PuGa2 (P6/mmm): theory against experiment

Formation energy. Calculations give -0.512 eV/atom with PBEsol, -0.452 eV/atom with PET-OMat-S (machine-learned potential), -0.585 eV/atom with r2SCAN, -0.529 eV/atom with rMS-RPBEl, -0.478 eV/atom with MACE-MPA-0 (machine-learned potential) and -0.501 eV/atom with SevenNet-l3i5 (machine-learned potential). Measurements give -189.9 kJ/mol, or -0.6562 eV/atom (formation enthalpy, solution calorimetry).

Lattice constant c. Calculations give 3.259 Å with PBEsol. Experiment gives 4.107 Å (AlB2 type) and 4.12 Å.

Lattice constant a. Calculations give 4.512 Å with PBEsol. Experiment gives 4.248 Å (AlB2 type) and 4.246 Å (AlB2 type).